formula & space group & method & remark & average volume per atom [A^3/atom] & measured \\
\hline
cubic Li$_2$Pd$_3$B & P4$_3$32, #212 & r²SCAN+rVV10 & - & 12.8 & volume = 12.83 Å³/atom (diffraction) \\
triclinic FeGe(OH)$_6$ & P1, #1 & MS2 & - & 7.1 & - \\
orthorhombic TmAu$_3$ & Pmmn, #59 & revPBE+D3 & - & 18.6 & volume = 18.83 Å³/atom (diffraction) \\
triclinic Hg$_7$InS$_6$Cl$_5$ & P-1, #2 & LAK & - & 27.3 & volume = 25.02 Å³/atom (293 K, diffraction) \\
aluminum chloride & C2/m, no. 12 & vdW-DF2 & - & 23.7 & volume = 22.09 Å³/atom (diffraction) \\
Ce7Ni3 & P63mc & r²SCAN+rVV10 & it relaxed far from the starting structure & 22.5 & - \\
double perovskite Ba$_2$MgWO$_6$ & Fm-3m, #225 & vdW-DF-cx & - & 13.2 & volume = 13.35 Å³/atom (diffraction) \\
pyrite-type NiSe2 & Pa-3 & HSE06 hybrid DFT & - & 18.8 & volume = 17.67 Å³/atom (diffraction) \\
orthorhombic TlPbI$_3$ & Cmcm, #63 & B3LYP & - & 46.8 & volume = 40.81 Å³/atom (diffraction) \\
Er$_2$CdS$_4$ spinel & - & r²SCAN0 & - & 24.6 & volume = 24.42 Å³/atom (diffraction) \\
kosmochlor (NaCrSi$_2$O$_6$) & - & r2SCAN meta-GGA & - & 10.5 & volume = 10.50 Å³/atom (297 K, diffraction) \\
M-type hexaferrite PbFe$_{12}$O$_{19}$ & - & HSEsol & - & 10.5 & volume = 10.44 Å³/atom (diffraction) \\
orthorhombic Ba$_2$InSbSe$_5$ & Cmc2$_1$, #36 & revPBE+D3 & - & 29.2 & volume = 29.56 Å³/atom (153 K, diffraction) \\
tetragonal Nb$_5$Ge$_3$ & - & LAK & - & 17.3 & - \\
tetragonal LaAu$_2$Ge$_2$ & I4/mmm, #139 & vdW-DF-cx & - & 20.5 & - \\
hexagonal Laves phase NbFe$_2$ & - & r2SCAN meta-GGA & - & 13.7 & - \\